Benchmark for HoBi2O4Br (P4/mmm)

Volume. Experiment gives 17.10 Å³/atom (diffraction). Calculations give 17.28 Å³/atom with r²SCAN, 17.02 Å³/atom with r²SCAN+rVV10 and 17.83 Å³/atom with PBE.